orthorhombic YInO$_3$ (+3% biaxial strain in the (001) plane) was studied in DFT (r2SCAN) (remark: without LO-TO splitting), where its highest zone-center phonon frequency equals 605 cm⁻¹. Experimentally, unstrained YInO3 (P63cm) has a highest zone-centre phonon of 611 cm⁻¹ (powder, 295 K, Raman).

HfO2 (C2/m) was studied in DFT (r2SCAN) (remark: doubtful: two programs disagree under PBEsol; without LO-TO splitting), where its highest zone-center phonon frequency equals 861 cm⁻¹. As measured, HfO2 (P21/c) has a highest zone-centre phonon of 773 cm⁻¹ (Raman scattering).

Within Hartree-Fock, c-Zr3N4 (I-43d) (-1% biaxial strain in the (001) plane) (remark: without LO-TO splitting) is found to have a highest zone-center phonon frequency of 771 cm⁻¹.

Within hybrid DFT (HSE06), L12 FePt$_3$ (+1.6% biaxial strain in the (001) plane) (remark: not the ground state; without LO-TO splitting) is found to have a highest zone-center phonon frequency of 188 cm⁻¹.